Formula  Space group  Case  Theory  Remark  Result  measured
Al1 Ni1  P3̄m1  constrained to the TiAl lattice  DFT (PBEsol)  -  density of states within about 0.2 eV of the Fermi level 0.780 states/eV per atom; mean Fermi velocity 3.668 10⁵ m/s; Drude plasma energy (mean over directions) 4.995 eV; Drude plasma energy (in the basal plane) 4.559 eV; Drude plasma energy (along c) 5.771 eV; resistivity times mean free path, ρλ (mean over directions) 10.05 10⁻¹⁶ Ω m²  -
O3 Sr1 Ti1  P4mm  -  DFT (PBEsol)  -  computed smallest direct gap 2.227 eV  O3 Sr1 Ti1 (cubic perovskite, Pm-3m): smallest direct gap = 3.77 eV (single crystal, 300 K, spectroscopic ellipsometry)
As3 Ga3 In1 P1  Pmm2  -3% uniaxial deformation along [010]  PET-OMAD-S (machine-learned potential)  -  volume 23 Å³/atom  -
WMoS4  R3m  -  r2SCAN+rVV10  -  hole mass (harmonic mean over directions) 0.628 m_e  -
Fe3 Na1 O6 Sr2  Fmmm  -  r2SCAN meta-GGA  -  largest spin moment on one atom 3.530 μB  -
vacancy-ordered double perovskite Cs₂PtCl₆  -  biaxially strained by +1.5% in the (001) plane  WC  doubtful  hole mass (harmonic mean over directions) 3.278 m_e  -
O2 Ti1  Pnma  strained +2.25% in shear between [100] and [010]  DFT (PBE)  -  hole mass (harmonic mean over directions) 2.795 m_e; energy relative to the unstrained cell 0.567 meV/atom; shear stress 0.476 GPa  unstrained O2 Ti1 (anatase, I41/amd): hole mass = 0.8 m_e (298 K)
CuPt-ordered InGaSb2  R3m  -  DFT-LDA  -  elastic constant C44 23.20 GPa; Poisson's ratio (Hill average) 0.282; Vickers hardness (empirical estimate) 3.825 GPa; longitudinal speed of sound in a polycrystal 3.822 km/s; transverse speed of sound in a polycrystal 2.105 km/s; elastic Debye temperature 222.1 K  -
Cd3 S3 Se1 Zn1  Pm  +2.25% [010] uniaxial strain, lateral dimensions fixed  Stillinger-Weber (force field)  -  energy relative to the unstrained cell 4.493 meV/atom; uniaxial stress, positive in tension 2.594 GPa  -
Ag1 Na1 S1  Cmcm  -  DFT (PBEsol)  -  mean electron mass 0.41 m_e  -
CoPdGe2  Pmn21  -1.5% uniaxial strain along [100]  PET-MAD-S 1.6 (machine-learned potential)  -  energy relative to the unstrained cell 0.499 meV/atom; uniaxial stress, positive in tension -0.936 GPa  -
Al1 Ga1 N1 P1  P3m1  +2% uniaxial deformation along [0001]  DFT-LDA  -  energy relative to the unstrained cell 4.190 meV/atom; uniaxial stress, positive in tension 4.623 GPa  -
Al3 Rh1 Ru4 Ti2  P4mm  biaxially strained by -1.5% in the (110) plane  DFT (PBEsol)  -  density of states within about 0.2 eV of the Fermi level 0.471 states/eV per atom; energy relative to the unstrained cell 8.882 meV/atom; mean in-plane stress, positive in tension -6.896 GPa  -
Mo2 N3 W1  Cmc2₁  constrained to the Mo₂CrN₃ lattice  DFT (PBEsol)  -  density of states within about 0.4 eV of the Fermi level 0.403 states/eV per atom  -
Ir1 Pt1 W2  Pmm2  -  DFT (PBEsol)  -  bulk modulus 349 GPa  -
Al2 N3 Sc1  P3m1  -  DFT (PBEsol)  -  volume 12 Å³/atom  -